First-principles data

1. Al12P9Sb2As (Cm), neutral P vacancy (site 4 of 6), 24-atom cell, μ_i = μ_i(pure element): WC (remark: doubtful: it includes the strain energy of another functional's geometry) energy of formation 4.03 eV
2. zinc blende GaAs (F-43m), neutral Ga-on-As antisite defect, 32-site supercell: r²SCAN (remark: doubtful: the moment doesn't fit the electron count, so bands are partly filled on this k-mesh) total magnetization of the cell 0.889 μ_B, largest local spin magnetic moment μ_spin 0.106 μ_B
3. Cd3HgTe3S (Cm): SevenNet-l3i5 (machine-learned potential) bulk modulus K 36 GPa
4. Sn5Sb (Cm), (010) surface, 12.1 Å film: rev-vdW-DF2 E_vac − E_F 4.27 eV
5. Al5GaSb6 (Pmm2): GGA-PBE volume 30.2 Å3/atom
6. PTaC2 (P3m1), sheet, 2-layer: PBE+D3(BJ) energy of cleavage 0.47 J/m2
7. HfAl2CdO6 (P-3m1): GGA-PBE a 3.405 Å, c 11.45 Å, D_calc 6.365 g/cc, nearest-neighbor distance averaged over all atoms 1.922 Å, min. internuclear distance 1.712 Å
8. In (P63/mmc): PBE+D3 volume 26.8 Å3/atom [expt.: In (I4/mmm): volume = 26.14 Å³/atom (diffraction)]
9. TaNbAsP (Imm2), (010) surface, 5.1 Å film: PET-OMat-S (machine-learned potential) (remark: doubtful: the cell's symmetry or starting geometry may have kept it from a lower structure) γ_surf 2.41 J/m2
10. AlScN2, (110) film, ~8 Å thick ({100} of the parent cubic lattice), outermost Sc replaced by Ga: HSEsol conduction band minimum below the vacuum level 3.23 eV
11. beta-Ge3N4, neutral Ge vacancy, 28-site supercell: LDA calculated largest E_g near the Fermi energy 1.066 eV, calculated E_gap (HOMO-LUMO) 0.000 eV
12. TiNbGe2Si2 (C2): GGA-PBE volume 15.4 Å3/atom